Calculated properties

formula & symmetry & measured & method & result \\
\hline
orthorhombic NbPdS2 & Pmna, orthorhombic & - & r2SCAN+rVV10 & net spin moment 0.0 μ_B/atom \\
NaCrH4 & P21 & - & HSE & net spin moment 0.0 μ_B/atom \\
Rh2B & Pnnm & - & r²SCAN & net spin moment 0.0 μ_B/atom \\
LiGa & P63/mmc & LiGa (Fd-3m): volume = 14.67 Å³/atom (diffraction) & r²SCAN & atomic volume 15 Å^3/atom \\
rhombohedral Be2C3Ta2 & R-3m, rhombohedral & - & r²SCAN & net spin moment 0.0 μ_B/atom \\
tetragonal Ni2Si2Zr & I4/mmm, tetragonal & - & r2SCAN+rVV10 & net spin moment 0.0 μ_B/atom \\
Na2CuBe3P3 & P-6m2 & - & r2SCAN+rVV10 & atomic volume 17 Å^3/atom \\
Rh2Pt6B & Fm-3m & - & GGA-PBE & formation enthalpy 0.0 eV per atom \\
monoclinic Mg2N2Zn & C2/m, monoclinic & - & HSE & formation enthalpy -0.5 eV per atom \\
triclinic F6In2Th & P1, triclinic & - & HSE & computed E_gap 3.2 eV \\
Cd3P2 & P42/nmc & Cd3P2 (Pn-3m): volume = 22.25 Å³/atom (diffraction) & r2SCAN+rVV10 & atomic volume 23 Å^3/atom \\
hexagonal BeCa2Pd3 & P6_3/mmc, hexagonal & - & r²SCAN & computed E_gap 0.0 eV \\
tetragonal BiIO2Zn & P4mm, tetragonal & - & r2SCAN+D4 & net spin moment 0.0 μ_B/atom \\
triclinic Cl4H4NP & P1, triclinic & - & r2SCAN+D4 & calculated density 1.71 g/cm^3; energy relative to competing phases 33 meV/atom \\
perovskite CaCsH3 & - & - & G0W0 from r2SCAN & computed difference between the direct and fundamental G0W0 band gaps without excitonic effects 0.00 eV \\
orthorhombic SnTi3 & Cmcm, orthorhombic & - & GGA-PBE & B_0 114 GPa \\
tetragonal K3NbO8 & I-42m, tetragonal & - & r2SCAN+rVV10 & atomic volume 15 Å^3/atom \\
Fe2VO4 & Imm2 & Fe2VO4 (spinel, Fd-3m): saturation moment per atom = 0.103 μB (4.2 K, at 11 kG, vibrating coil magnetometer) & r²SCAN & maximum local magnetic moment 3.61 μ_B; magnetization 0.32 T; energy of the lowest non-ferromagnetic order relative to the ferromagnetic state -225 meV per magnetic atom \\
hexagonal BBe2F2NaO3 & P6_3, hexagonal & BBe2F2NaO3 (C2): volume = 10.66 Å³/atom (diffraction) & r²SCAN & atomic volume 8 Å^3/atom \\
monoclinic Br4Cl2KRe & C2/c, monoclinic & - & r²SCAN & formation enthalpy -0.9 eV per atom \\
tetragonal CaCl5Cs2Rb & P4/mmm, tetragonal & - & r2SCAN+rVV10 & atomic volume 36 Å^3/atom \\
tetragonal AgLuOSe & P4/nmm, tetragonal & - & HSE & computed lowest direct bandgap 1.90 eV \\
tetragonal Cl2F4IrK & P4_2/mcm, tetragonal & - & r²SCAN & calculated density 3.80 g/cm^3; energy relative to competing phases 28 meV/atom; atomisation energy per atom 3.49 eV per atom \\
tetragonal BaNa2Te4V & P-42_1c, tetragonal & - & r²SCAN & net spin moment 0.1 μ_B/atom \\